{"formula": "Cs2AgIrCl6", "sg": "Fm-3m, no. 225", "xc": "r2SCAN+rVV10", "distance to the next valence band [eV]": 0.00}
{"formula": "Sr2Au4ZnSn3", "sg": "P-4m2, no. 115", "xc": "r²SCAN", "resistivity times mean free path along worst axis [×10⁻¹⁶ Ω m²]": 23.3}
{"formula": "MnNi5Si", "sg": "P4/mmm", "xc": "r²SCAN", "resistivity times mean free path along worst axis [×10⁻¹⁶ Ω m²]": 10.1, "spin polarisation of current [%]": 46}
{"formula": "Mn2CuSn2", "sg": "Pmma", "xc": "r²SCAN", "log moment slope with log volume": 0.90, "hydrostatic bulk modulus [GPa]": 75.1}
{"formula": "Ba2FeWO6", "sg": "Immm, no. 71", "xc": "r2SCAN+U", "largest spin moment within a sphere [μB]": 3.51, "measured": "Ba2FeWO6 (I4/m): ordered moment 3.49 μB (for Fe, 10 K, neutron powder diffraction)"}
{"formula": "Mg3Ti3In2", "sg": "Pm, no. 6", "xc": "r²SCAN", "mean Bader charge (Mg) [e]": 1.44, "mean Bader charge (Ti) [e]": 0.07, "mean Bader charge (In) [e]": -2.26}
{"formula": "BaMg30CoO32", "sg": "P4/mmm", "xc": "r2SCAN+U", "energy above hull [meV/atom]": 86, "density [g/cm³]": 3.82}
{"formula": "Sr5Pd2Zn5", "sg": "C2/m, no. 12", "xc": "r²SCAN", "energy of formation [eV/atom]": -0.35}